[PBEsol] Sr3Ga3Ge2TaO14 [P321], +3% biaxial strain in the (0001) plane, other dimensions held: calculated minimum direct band gap = 3.363 eV
[GLLB-SC] tetragonal Mg5SeTe4 [I-4]: calculated minimum direct band gap = 4.490 eV
[HSE06+D3(BJ)] C18H15ClF3NO [P1]: calculated minimum direct band gap = 4.582 eV
[HSE06] rhombohedral MgTe7Zn6 [R3m], (11-20) biaxial strain, ε = +1.5%: calculated minimum direct band gap = 2.084 eV
[HSE06+D3] C6H16Al2Cl4N2 [P-1]: calculated minimum direct band gap = 7.239 eV
[B1WC] orthorhombic C6H18AlCl3N2 [Pnma]: calculated minimum direct band gap = 7.377 eV
[HSE06] hexagonal Te2W [P-6m2], (0001) biaxial strain, ε = -1.5%: calculated minimum direct band gap = 1.593 eV
[HSE06] tetragonal Bi2CdLi2Mg [P-4m2]: calculated minimum direct band gap = 0.321 eV, m_h* (harmonic average over directions) = 0.058 m0
[HISS+SOC] CdHg3Te4 [I-42m]: calculated minimum direct band gap = 0.345 eV
[HSE06+D3] trigonal AlGa3Se3Te [P3m1], (0001) biaxial strain, ε = +1%: calculated minimum direct band gap = 1.197 eV, strain energy = 1.611 meV/atom, mean in-plane normal stress in the tension-positive convention = 1.057 GPa
[HSE06+D3] orthorhombic C10H4F2O2S [Pnma]: calculated minimum direct band gap = 4.674 eV
[HISS+SOC] monoclinic AuBi2CuTe6 [Cm], uniaxial strain ε = +0.8% along [001] (remark: doubtful: the gap is so narrow that the bands may be crossed or inverted): calculated minimum direct band gap = 0.182 eV
[r²SCAN0] cubic Cu4PtU [F-43m] (remark: doubtful): calculated minimum direct band gap = 1.523 eV
[HSE06@PBE] cubic O2Sn [Fd-3m], applied [110]–[001] shear of +4.5%: calculated minimum direct band gap = 3.503 eV; vs experimental value: unstrained O2Sn (P42/mnm): band gap = 3.6 eV (300 K, optical)
[HSE06] palmierite-type O8Sr3V2: calculated minimum direct band gap = 5.555 eV; vs experimental value: optical gap = 3.85 eV (rhombohedral, fundamental absorption boundary, optical absorption)
[HSE06+D3] monoclinic C2H6Hg2O6Se2 [C2/c], under an applied pressure of 6 GPa: calculated minimum direct band gap = 3.200 eV, m_h* (harmonic average over directions) = 1.566 m0
[evGW@r²SCAN] triclinic C11H17NS3 [P1]: calculated minimum direct band gap = 6.612 eV
[HSE06] tetragonal O3PbSn [I4/mcm], (001) biaxial strain, ε = +0.75%: calculated minimum direct band gap = 3.531 eV, strain energy = 1.096 meV/atom, mean in-plane normal stress in the tension-positive convention = 1.962 GPa; vs experimental value: unstrained O3PbSn (Fd-3m): band gap = 2.8 eV (powder, UV-vis diffuse reflectance)
[HSE06] orthorhombic Cd2Hg3S3Se2 [Imm2]: calculated minimum direct band gap = 0.742 eV
[PBEsol] rhombohedral Cu3FrK2Sb2 [R-3m]: calculated minimum direct band gap = 1.023 eV
[r2SCAN] cubic CsPbCl3 [Pm-3m], +3% uniaxial strain along [110]: calculated minimum direct band gap = 2.380 eV
[HSE06] Zn2SiSe4 [I-42d]: calculated minimum direct band gap = 2.440 eV
[LDA] rhombohedral BrH2La [R-3m]: calculated minimum direct band gap = 2.574 eV
[vdW-DF-C09] monoclinic N2Sr3 [C2/m]: calculated minimum direct band gap = 0.816 eV
[WC] tetragonal Ba2O6SnTi [P4/mmm]: calculated minimum direct band gap = 2.853 eV
[HSEsol] cubic Pb3S4Zn [P-43m]: calculated minimum direct band gap = 1.802 eV, median optical transition energy = 4.925 eV
[HSE06] monoclinic Cd2N3Ta [C2/m], uniaxial strain ε = +1.6% along [100]: calculated minimum direct band gap = 2.266 eV, strain energy = 2.145 meV/atom, uniaxial stress (tension positive) = 3.386 GPa
[HSE06] BeCd3S4 [I-42m], +2% uniaxial strain along [110], other dimensions held: calculated minimum direct band gap = 2.618 eV, m_h* (harmonic average over directions) = 0.456 m0, strain energy = 2.570 meV/atom, uniaxial stress (tension positive) = 2.114 GPa
[r2SCAN] orthorhombic HfO4Zr [Cmmm]: calculated minimum direct band gap = 4.142 eV
[PBE0-1/3] orthorhombic CO [Pnma]: calculated minimum direct band gap = 9.446 eV
[PBEsol] chalcopyrite P2SnZn, (001) biaxial strain, ε = +1%: calculated minimum direct band gap = 0.714 eV; vs experimental value: unstrained P2SnZn (I-42d): band gap = 1.66 eV (298 K, direct)
[DD-PBE0] 3C-AlN, under an applied pressure of 9 GPa: calculated minimum direct band gap = 6.440 eV; vs experimental value: AlN (F-43m): smallest direct gap = 5.93 eV (film, spectroscopic ellipsometry)